Compound, Symmetry, Case, experiment, Theory, Remark, Result
rutile TiO2, P42/mnm, +1.2% biaxial strain in the (110) plane, "unstrained TiO2 (rutile, P42/mnm): smallest direct gap 3.2 eV", DFT-PBE, -, calculated direct band gap 1.821 eV
tetragonal RuCoGa2, P4/mmm, -, -, PET-OMat-S (machine-learned potential), -, cell volume per atom 13.0 Å³ per atom
trigonal ordered WSnS2.5Te1.5, P3m1, (0001)-plane biaxial strain: -1%, -, r²SCAN+D3(BJ), -, cell volume per atom 22.4 Å³ per atom
monoclinic ordered NiSi0.25Ge0.75, Pm, (100)-plane biaxial strain: +2%, -, DFT-PBEsol, -, longest Ge bond length in the first coordination shell 2.820 Å; out-of-plane strain normal to (100) -1.886 %
In2CO, P-6m2, -, -, DFT-PBEsol, -, density of electronic states g(E) within roughly 0.2 eV on either side of the Fermi level 0.129 states/eV per atom
tetragonal SrAl2ZrO6, P4/mmm, -, -, DFT-PBEsol, doubtful: it includes the strain energy of another functional's geometry, formation energy per atom -3.00 eV per atom
monoclinic CoFe, C2/m, uniaxially strained by +3% along [010], "unstrained CoFe (wairauite, Pm-3m): density 8.23 g/cm³ (calculated from X-ray cell)", DFT-PBE, -, lattice parameter a 4.890 Å; unit-cell edge length b 8.241 Å; c-axis lattice parameter 4.887 Å; ρ 8.255 g cm⁻³; mean nearest-neighbour distance 2.437 Å; d_min(Co–first shell) 2.425 Å
tetragonal YScPb, I4/mmm, "ε_biax = -2.25% in the (001) plane, all other strains zero", -, DFT (r2SCAN), -, density of electronic states g(E) within roughly 0.2 eV on either side of the Fermi level 1.170 states/eV per atom; strain energy 13.97 meV per atom; average in-plane stress (tensile positive) -3.851 GPa
cubic ordered ZnTe0.75S0.25, P-43m, (001)-plane biaxial strain: -0.8%, -, DFT-PBEsol, without LO-TO splitting, highest phonon wavenumber at q = 0 (without LO–TO splitting) 264 cm⁻¹
Zr2SnPtSe8, -, "free-standing 2D crystal, uniaxial ε = +1.6% along the shortest lattice translation", -, HSE06@PBE, -, valence band maximum below the vacuum level 5.87 eV
monoclinic Y3In3AlGaN8, Cm, uniaxially strained by +2.4% along [001], -, DFT (LDA), -, longest Al bond length in the first coordination shell 2.662 Å; average transverse strain -0.580 %
tetragonal LiScNb2O6, P4/mmm, -, -, MS2, -, density of electronic states g(E) within roughly 0.2 eV on either side of the Fermi level 0.511 states/eV per atom
CoIrNiAl, Pmmm, -, -, PET-OMat-S (machine-learned potential), -, lowest optical-branch frequency at the BZ center (negative for an imaginary mode) 131.0 cm⁻¹
ZnO, F-43m, -, band gap 3.27 eV (zinc blende), GW (G0W0 from PBE), -, calculated direct band gap 1.683 eV
bcc elemental silver, -, -, Ag (phase not stated): bulk modulus 107.7 GPa (100 K), SCAN, -, compression modulus 119 GPa
CsRbPb2I6, P4/mmm, -, -, PET-OMAD-S (machine-learned potential), -, cell volume per atom 48.6 Å³ per atom
Si, Ia-3, "+2% biaxial strain in the (001) plane, other dimensions held", -, DFT (LDA), -, strain energy 9.039 meV per atom; average in-plane stress (tensile positive) 4.035 GPa
β-cuprous chloride, -, uniaxially strained by -0.8% along [1-100], unstrained CuCl (F-43m): band gap 3.4 eV (4 K), DFT-PBE, -, calculated direct band gap 0.563 eV
monoclinic GaTaAs2Br2, Pm, external pressure of 1 GPa, -, PET-MAD-S 1.6+D3(BJ) (machine-learned potential), -, cell volume per atom 22.8 Å³ per atom
SnSi2O6, C2/c, +1% biaxial strain in the (100) plane, -, SevenNet-0 (machine-learned potential), -, strain energy 1.655 meV per atom; average in-plane stress (tensile positive) 2.099 GPa
tetragonal TiCoAgAl, P4mm, -, -, DFT-PBE, -, stiffness matrix element C33 157.1 GPa; stiffness matrix element C44 73.29 GPa; Poisson's ratio (Voigt–Reuss–Hill average) 0.329; v_L (polycrystal) 5.309 km s⁻¹; polycrystalline transverse sound velocity 2.679 km s⁻¹; Θ_D (elastic) 365.8 K
cubic GeCO4, F-43m, -, -, DFT (r2SCAN), doubtful, hole effective mass (harmonic mean over directions) 1.877 m0
orthorhombic Ge2N2O, Cmc2_1, (001)-plane biaxial strain: +1%, -, PBE0@PBE, -, calculated band gap 4.90 eV
orthorhombic Cr3GaB4, Pmmm, -, -, DFT (r2SCAN), -, cell volume per atom 8.6 Å³ per atom